Calculated properties

[GGA-PBEsol] CaWO4 (space group I41/a): median optical transition energy = 8.036 eV
[PBEsol+SOC] UAuGa (space group P63/mmc): calculated E_gap = 0.00 eV
[GGA-PBEsol] Nb2MnCu9 (space group P4/mmm, No. 123), at the lattice parameters of Nb2MnPt9: total magnetic moment per atom = 0.44 Bohr magnetons per atom
[GGA-PBEsol] Cd2InSbO6 (space group R3, No. 146): direction-averaged hole mass mh (harmonic mean) = 2.269 mₑ, Hill shear modulus = 63.48 GPa, Young's modulus (Voigt–Reuss–Hill average) = 167.6 GPa, elastic constant C11 = 280.0 GPa, elastic constant C12 = 144.3 GPa
[HSE] Pd5AuSn3 (space group P6_3/mcm, No. 193), under an applied pressure of 5 GPa: calculated E_gap = 0.00 eV
[r2SCAN+D4] simple hexagonal Si (space group P6/mmm, No. 191), starting from the Cmcm structure (remark: doubtful: differences from other cells or methods may come from unequal k-meshes, smearings or other settings): power reflection coefficient at 589 nm = 60.30 %, n(589 nm) = 2.984, extinction coefficient κ (λ = 589 nm) = 3.768 [observed: Si (Fd-3m): refractive index 3.44 (infrared)]
[MACE-MPA-0+D3(BJ) (machine-learned potential)] CO2 (space group P42/mnm), started as P41212 (remark: doubtful: it relaxed to a cell whose proportions differ from the given one's by over 8%): volume = 17.1 A^3/atom [observed: CO2 (Pa-3): volume 14.82 Å³/atom (150 K, diffraction)]
[r2SCAN+rVV10] Ti2As (space group Pnma, No. 62): density of states N(E) averaged over approximately EF ± 0.4 eV = 0.771 states/eV per atom
[BEEF-vdW] Ta2Ni5Pd5 (space group Pmmm), -3% uniaxial strain along [010]: volume = 13.9 A^3/atom
[BLYP] MoPdNi2Ge2 (space group P4mm, No. 99), sheared by +3.6% between the [110] and [001] axes: density of states N(E) averaged over approximately EF ± 0.2 eV = 0.828 states/eV per atom
[PET-OMat-S (machine-learned potential)] Sc8Ru2ZnHg (space group I4/mmm): bulk elastic modulus = 70 GPa
[GGA-PBEsol] Sc4SeS3 (space group Cmmm, No. 65): volume = 17.7 A^3/atom
[BLYP] Ni7Ag2 (space group P-62m, No. 189): calculated E_gap = 0.00 eV
[HSE12s+SOC] IrNiCu2 (space group C2/m, No. 12), (100) biaxial strain, ε∥ = +2%, ε⊥ = 0: density of states N(E) averaged over approximately EF ± 0.2 eV = 0.367 states/eV per atom, Fermi velocity averaged over the Fermi surface = 5.134 10⁵ m/s
[PET-OMat-S (machine-learned potential)] Cd8Mg2SeSTe8 (space group P1): volume = 34.0 A^3/atom
[GGA-PBEsol] SnGe3Pb6 (space group I-4m2, No. 119), (001) biaxial strain, ε∥ = +3%, ε⊥ = 0: density of states N(E) averaged over approximately EF ± 0.2 eV = 0.245 states/eV per atom, strain energy = 14.05 meV atom⁻¹, average in-plane stress (tensile positive) = 2.104 GPa
[r²SCAN] Ru3Ga (space group Fm-3m, No. 225): mass density = 11.03 g/cm³, nearest-neighbor distance averaged over all atoms = 2.632 Å, a = 6.078 Å, average of the 8 shortest interatomic distances from the Ru site = 2.632 Å
[SevenNet-0 (machine-learned potential)] BaV3O8 (space group C2/m, No. 12): lowest ω_opt(Γ) (< 0 if imaginary) = 25.23 cm⁻¹
[r²SCAN] Ca4HgPb2 (space group R-3m): bulk elastic modulus = 35 GPa
[DD-RSH-CAM] Mg3AsCl3 (space group Pm): calculated E_gap = 3.53 eV
[rev-vdW-DF2] MoVSSe3 (space group P3m1, No. 156): E_f = -0.66 eV atom⁻¹
[r²SCAN] BaBiSbO6 (space group P312): Hill shear modulus = 37.17 GPa, Young's modulus (Voigt–Reuss–Hill average) = 97.59 GPa, elastic constant C11 = 186.3 GPa, elastic constant C12 = 95.83 GPa, elastic constant C13 = 48.24 GPa
[GGA-PBEsol] Ni2AuZn (space group I4/mmm, No. 139) (remark: without LO-TO splitting): maximum zone-center phonon frequency (no LO-TO splitting) = 244 cm⁻¹
[PET-OMAD-S (machine-learned potential)] Ge3SeS5 (space group R3, No. 146) (remark: doubtful: it includes the strain energy of another functional's geometry): E_f = -0.27 eV atom⁻¹
[r²SCAN] CdCu7O8 (space group P3m1, No. 156): density of states N(E) averaged over approximately EF ± 0.4 eV = 1.037 states/eV per atom
[HSE06+D3(BJ)] S (space group P2_1/c, No. 14), under an applied pressure of 8 GPa: calculated minimum vertical band gap = 2.931 eV
[GGA-PBEsol] Ce2PdIn8 (space group P4/mmm, No. 123), +1.5% [100] uniaxial strain: total magnetic moment per atom = 0.11 Bohr magnetons per atom
[r²SCAN] GdVO4 (space group I4_1/amd, No. 141), ε = +1.5% along [110], all other strain components zero: total magnetic moment per atom = 1.17 Bohr magnetons per atom
[r2SCAN+SOC] HfZn3Ga3 (space group R-3m), -1.5% biaxial strain in the (0001) plane, other dimensions held: density of states N(E) averaged over approximately EF ± 0.2 eV = 0.243 states/eV per atom, strain energy = 6.467 meV atom⁻¹, average in-plane stress (tensile positive) = -4.078 GPa
[r²SCAN] Ta6WMo (space group I4/mmm, No. 139), +1% biaxial strain parallel to (110): volume = 17.6 A^3/atom
[PET-OMat-S (machine-learned potential)] MnCo7 (space group Im-3m, No. 229): bulk elastic modulus = 159 GPa
[B1WC] SiC (space group P3m1, No. 156), +1% [1-100] uniaxial strain: calculated minimum vertical band gap = 3.863 eV, median optical transition energy = 8.604 eV [observed: unstrained SiC (3C, F-43m): smallest direct gap 6.0 eV (298 K)]